Calculated properties

TPSS run on rhombohedral Sc2InAlN4 (R3m) finished: calculated min. direct gap = 1.665 eV
PBE0@PBE run on hexagonal boron nitride (P-6m2), +3% biaxial strain parallel to (0001), zero out-of-plane strain finished: calculated min. direct gap = 6.275 eV; vs measured: BN (hexagonal (h-BN), P63/mmc): smallest direct gap = 6.45 eV (film, doped, 300 K, photocurrent excitation spectroscopy)
PBEsol+D3 run on chalcopyrite-type LiPN2, pressurized to 20 GPa finished: calculated min. direct gap = 4.149 eV
LDA run on tetragonal thallium indium diselenide (I4/mcm) finished: calculated min. direct gap = 0.203 eV; vs measured: smallest direct gap = 1.36 eV (TlSe type, single crystal, forbidden direct transition, extrapolated to zero pressure, optical absorption)
GLLB-SC run on AlP (F-43m), on the lattice of AlAs finished: calculated min. direct gap = 3.969 eV; vs measured: unstrained AlP (F-43m): smallest direct gap = 3.6 eV (298 K)
r2SCAN+D3(BJ) run on rhombohedral ordered Hg0.5Zn0.5Se (R3m) finished: calculated min. direct gap = 0.266 eV
PBE+U run on tetragonal ordered MgS0.5Te0.5 (P-4m2) finished: calculated min. direct gap = 1.744 eV
PBE run on silicon, pressurized to 4.5 GPa finished: calculated min. direct gap = 2.576 eV; vs measured: Si (Fd-3m) at ambient pressure: smallest direct gap = 3.4 eV (298 K, at Γ)
PBEsol run on gallium nitride, +1.5% biaxial strain parallel to (0001), zero out-of-plane strain finished: calculated min. direct gap = 1.704 eV; vs measured: unstrained GaN (P63mc): band gap = 3.39 eV (300 K)
HSE06 run on rock salt sodium bromide (Fm-3m), pressurized to 2 GPa finished: calculated min. direct gap = 5.567 eV; vs measured: NaBr (Fm-3m) at ambient pressure: band gap = 7.1 eV
LDA run on soda niter (sodium nitrate), pressurized to 2.5 GPa finished: calculated min. direct gap = 3.363 eV
PBEsol run on tetragonal TiSiC2 (P-4m2) finished: calculated min. direct gap = 0.360 eV
HSE06 run on wurtzite indium phosphide finished: calculated min. direct gap = 1.529 eV; vs measured: InP (P63mc): band gap = 1.42 eV (nanostructure, 300 K, photoluminescence)
TPSS run on rock salt lithium chloride (Fm-3m), biaxially strained by +1.5% in the (110) plane finished: calculated min. direct gap = 6.465 eV; vs measured: unstrained LiCl (NaCl structure, Fm-3m): band gap = 9.4 eV
HSE06 run on rock salt calcium telluride (Fm-3m), biaxially strained by -1% in the (111) plane finished: calculated min. direct gap = 3.419 eV
PBEsol run on rhombohedral octalithium stannate (R-3) finished: calculated min. direct gap = 4.095 eV
r2SCAN run on Cs2TeI6 (Fm-3m), at 0.5 GPa finished: calculated min. direct gap = 1.833 eV
HSE06 run on trigonal ordered AlP0.5Sb0.5 (P3m1) finished: calculated min. direct gap = 0.827 eV
PBE+D3 run on rhombohedral KO3Br (R3m) finished: calculated min. direct gap = 3.478 eV
PBEsol run on zinc telluride, biaxially strained by +0.5% in the (111) plane finished: calculated min. direct gap = 1.199 eV; vs measured: unstrained ZnTe (zincblende, F-43m): band gap = 2.3 eV
PBEsol run on tetragonal SrCu2Se2 (I4/mmm), fixed BaCu2Se2 cell finished: calculated min. direct gap = 0.351 eV
HSE06@PBE run on cristobalite-type boron phosphate, pressurized to 8 GPa finished: calculated min. direct gap = 10.51 eV
HSE06@PBE run on rock salt magnesium selenide (Fm-3m) finished: calculated min. direct gap = 3.599 eV; vs measured: MgSe (zinc blende, F-43m): band gap = 4.05 eV (300 K)
r2SCAN run on zinc-blende CdS (F-43m), +2.25% biaxial strain in the (110) plane, other dimensions held finished: calculated min. direct gap = 1.440 eV; vs measured: unstrained CdS (zincblende, F-43m): band gap = 2.4 eV (300 K, direct)
GW (G0W0 from PBE) run on gallium phosphide, pressurized to 1.5 GPa finished: calculated min. direct gap = 2.823 eV; vs measured: GaP (F-43m) at ambient pressure: smallest direct gap = 2.78 eV (E0 end point of the alloy series)
GW (G0W0 from PBE) run on half-Heusler TiNiSn (F-43m) finished: calculated min. direct gap = 1.604 eV
r2SCAN+rVV10 run on orthorhombic B2NP (Amm2), -3% axial strain in the [100] direction (remark: doubtful: the gap is so narrow that the bands may be crossed or inverted) finished: calculated min. direct gap = 0.955 eV
HSE06 run on zinc blende boron phosphide (F-43m), +1% axial strain in the [111] direction finished: calculated min. direct gap = 4.191 eV; vs measured: BP (F-43m): smallest direct gap = 4.25 eV (film, photo- and electroreflectance)
PBE run on zinc blende ZnS (F-43m) finished: calculated min. direct gap = 2.005 eV; vs measured: band gap = 3.6 eV (sphalerite, at Γ)
HSE06@PBE run on orthorhombic ordered Ga0.5Al0.5N (Pmc21) finished: calculated min. direct gap = 4.360 eV
r2SCAN run on beta-silver iodide (P63mc) finished: calculated min. direct gap = 1.829 eV; vs measured: band gap = 2.8 eV
HSE06 run on zinc-blende AlAs (F-43m), at 2 GPa finished: calculated min. direct gap = 3.039 eV; vs measured: AlAs (zincblende, F-43m) at ambient pressure: smallest direct gap = 3.03 eV (300 K, excitonic gap, photoluminescence)